As measured, unstrained TiO2 (anatase, I41/amd) has a hole mass of 0.8 m_e. At the GFN1-xTB (tight binding) level, anatase TiO2 (I4_1/amd) (+2.25% shear strain between [001] and [100]) (remark: doubtful) shows a hole eff. mass (directional harmonic avg.) of 1.225 m_0.
According to TASK, InPbIO6 (P312) has a hole eff. mass (directional harmonic avg.) of 0.732 m_0.
According to r²SCAN+D3(BJ), TiBr2I2 (Cmmm) has a hole eff. mass (directional harmonic avg.) of 1.243 m_0.
At the hybrid DFT (HSE06) level, a 2D sheet of ordered PbSe0.75Te0.25 (remark: doubtful) shows a hole eff. mass (directional harmonic avg.) of 0.129 m_0.
At the r²SCAN+D3(BJ) level, C30H12O4 (P-1) (at 2 GPa) shows a hole eff. mass (directional harmonic avg.) of 1.407 m_0.
At the DFT-PBEsol level, Na2Ba2UO2S4 (P-1) (+3.6% uniaxial strain along [001], other dimensions held) shows a hole eff. mass (directional harmonic avg.) of 1.496 m_0, a strain energy E_s of 5.837 meV/atom and a uniaxial tensile stress (negative in compression) of 2.211 GPa.
At the AM05 level, Cs2InSb (P2_1/m) shows a hole eff. mass (directional harmonic avg.) of 0.968 m_0.
According to GFN1-xTB (tight binding), W2MoSe6 (P-6m2) (at 0.5 GPa) has a hole eff. mass (directional harmonic avg.) of 0.729 m_0.
At the DFT (LDA) level, ScGe3S6H3 (R3m) (remark: doubtful) shows a hole eff. mass (directional harmonic avg.) of 1.681 m_0.
According to vdW-DF-cx, C16H10CdN4O2 (P-1) has a hole eff. mass (directional harmonic avg.) of 2.505 m_0.
At the SCAN level, BaCu2TiS4 (I222) (at 1.5 GPa) shows a hole eff. mass (directional harmonic avg.) of 0.488 m_0.
According to DFT-PBEsol, La2TaNbO8 (Pnc2) (at 12 GPa) (remark: doubtful) has a hole eff. mass (directional harmonic avg.) of 2.799 m_0.
At the AM05 level, ScAu3O6 (P-1) (remark: doubtful) shows a hole eff. mass (directional harmonic avg.) of 1.632 m_0.
At the DFT (r2SCAN) level, HfTi2Pt4Sb4 (Aem2) (remark: doubtful) shows a hole eff. mass (directional harmonic avg.) of 0.488 m_0.
In the lab, FeSi2 (Cmce) shows a hole mass of 0.9 m_e (multi-band fit to Udono's measured conductivity). According to TASK, orthorhombic FeSi2 (remark: doubtful: the result may owe much to the strain of another method's geometry) has a hole eff. mass (directional harmonic avg.) of 0.907 m_0.
At the DFT (LDA) level, C6H2B2Cl2Se4 (P-1) (-1% biaxial strain in the (001) plane) (remark: doubtful) shows a hole eff. mass (directional harmonic avg.) of 2.671 m_0.
According to OFR2, ZrSnPt2Se8 (P1) has a hole eff. mass (directional harmonic avg.) of 0.865 m_0.
According to rVV10, C5H8Te3 (C2/c) has a hole eff. mass (directional harmonic avg.) of 1.019 m_0.
According to DFT-PBEsol, SrTa4O11 (P6_322) (+1% uniaxial strain along [1-100]) has a hole eff. mass (directional harmonic avg.) of 1.279 m_0, a strain energy E_s of 0.121 meV/atom and a uniaxial tensile stress (negative in compression) of 0.429 GPa.
At the DFT (LDA) level, CdZnS2 (P3m1) (+2% biaxial strain in the (0001) plane) shows a hole eff. mass (directional harmonic avg.) of 0.421 m_0, a strain energy E_s of 5.988 meV/atom and a mean biaxial stress (tension positive) of 2.194 GPa.
At the DFT (LDA) level, C14H8Se2 (P2_1/c) shows a hole eff. mass (directional harmonic avg.) of 2.248 m_0.
According to DFT (r2SCAN), CuCdAlSe3 (Cm) (remark: doubtful) has a hole eff. mass (directional harmonic avg.) of 0.341 m_0.
According to MS2, zircon-type YbAsO4 (+3% uniaxial strain along [001], other dimensions held) (remark: doubtful) has a hole eff. mass (directional harmonic avg.) of 2.730 m_0.
At the DFT (r2SCAN) level, SrSnF6 (R-3) (remark: doubtful) shows a hole eff. mass (directional harmonic avg.) of 6.155 m_0.